DFT results

Compound; Symmetry; Method; Bulk modulus [GPa]; experiment
Mo4W5; P-3m1, No. 164; r2SCAN; 299; -
Cs2PbZn2S4; C2/m, No. 12; PET-OMat-S (machine-learned potential); 26; -
Sr2ZrPdO6; Fm-3m, No. 225; PBEsol; 170; -
FeIr3Ni2; Cmmm, No. 65; r2SCAN; 271; -
FrKCuAuTe2; P3m1; PET-MAD-S 1.6 (machine-learned potential); 29; -
ScNi3Si2; P6/mmm, No. 191; MACE-MPA-0 (machine-learned potential); 145; -
AlB2-type tantalum diboride; P6/mmm, No. 191; r2SCAN; 316; bulk modulus 336.3 GPa (AlB2-type hexagonal, powder, equation of state from high-pressure X-ray diffraction)
SrRu2O6; P-31m, No. 162; SOGGA11; 84; -
LiCd2AlSe4; I-4, No. 82; PBEsol; 45; -
BiAsTe; Pnma, No. 62; vdW-DF2; 16; -
calcium nickel nitride (CaNiN); P4/mmm, No. 123; PBEsol; 111; -
Ag2UO4; I4/mmm, No. 139; rVV10+U; 100; -
Cu3NbS3Se; R3m, No. 160; PET-OMat-S (machine-learned potential); 39; -
rutile niobium dioxide; -; PET-OMat-S (machine-learned potential); 231; NbO2 (distorted rutile (alpha), I41/a): bulk modulus 236 GPa (single crystal, ultrasonic measurements)
TiNi7; P-6m2; PBEsol; 221; -
ScMnGe; I4/mmm; PBEsol; 115; -
TiPdSi; Pnma, No. 62; MACE-MPA-0 (machine-learned potential); 162; -
ordered Cu2HfTe2.5S0.5; Cm, No. 8; MACE-MPA-0 (machine-learned potential); 33; -
LuCr2AlO6; R3; PBEsol; 211; -
TiAgGa; P63/mmc, No. 194; MACE-MPA-0 (machine-learned potential); 98; -
FeCo2Pt5Ni2; P2/m, No. 10; r2SCAN; 230; -
La2CuP2O; C2/m, No. 12; MACE-MPA-0 (machine-learned potential); 89; -
Sc3BiN; Pm-3m, No. 221; HSE06; 109; -
barium nickel niobate (Ba3NiNb2O9); P-3m1, No. 164; CHGNet 0.3.0 (machine-learned potential); 122; -